Computed values

orthorhombic Mn2MgSe3 [Cmcm], -1.5% biaxial strain in the (001) plane by DFT (PBE) => maximum site-projected spin moment 3.990 Bohr magnetons, strain energy 3.627 meV atom⁻¹, average of the two in-plane principal stresses (tension taken as positive) -1.902 GPa
gaspéite (NiCO3), spins alternating (10-10) planes by WC => maximum site-projected spin moment 1.540 Bohr magnetons, total energy relative to the FM-initialised calculation -18.53 meV per Ni atom; vs expt.: NiCO3 (R-3c): ordered moment 1.9 μB (for Ni, at 4.5 K, by neutron diffraction, on a powder)